Calculated properties

Compound  Symmetry  System  Functional  Remark  Result  measured
Rb2CaNiF6  Fm-3m  gallium dopant on a nickel site, sublattice concentration 1/4  DFT-LDA  -  calculated largest E_g near the Fermi energy 0.973 eV; calculated E_LUMO − E_HOMO 0.000 eV  -
sillimanite (Al2SiO5)  -  gold dopant on an aluminum site (4-fold site), sublattice concentration 1/8  r2SCAN+D4  -  calculated largest E_g near the Fermi energy 4.081 eV; calculated E_LUMO − E_HOMO 0.574 eV  undoped Al2SiO5 (Pnma): band gap = 9.1 eV (single crystal, XPS valence edge plus core-level electron energy loss onset)
SbAlTe3  P-1  Sn substituting for Sb, 1 in 6  HSE06 hybrid DFT  -  calculated largest E_g near the Fermi energy 0.327 eV; calculated E_LUMO − E_HOMO 0.000 eV  -
AgAlS2  P3m1  sodium dopant on a silver site, with 11.1% sodium  evGW@r2SCAN  -  calculated largest E_g near the Fermi energy 3.146 eV; calculated E_LUMO − E_HOMO 3.146 eV  undoped AgAlS2 (I-42d): band gap = 3.13 eV (single crystal, room-temperature gap)
C40 CrSi2  P6222  tungsten dopant on a chromium site, sublattice concentration 1/9  HSE06 hybrid DFT  -  calculated largest E_g near the Fermi energy 1.265 eV; calculated E_LUMO − E_HOMO 1.265 eV  undoped CrSi2 (C40, P6222): band gap = 0.35 eV (thermal gap, resistivity and Hall effect)
Na2PbI4  Cmmm  tin dopant on a lead site, with 25% tin  GW (G₀W₀@r2SCAN)  -  calculated largest E_g near the Fermi energy 3.676 eV; calculated E_LUMO − E_HOMO 3.676 eV  -
SrLa2RuO6  R-3  neutral strontium-on-lanthanum antisite defect, periodic cell with 30 atoms  r2SCAN meta-GGA  doubtful  calculated largest E_g near the Fermi energy 1.439 eV  -
Mg2Ge2PAs3  C2  -  r2SCAN meta-GGA  -  calculated largest E_g near the Fermi energy 1.459 eV; calculated E_LUMO − E_HOMO 1.459 eV  -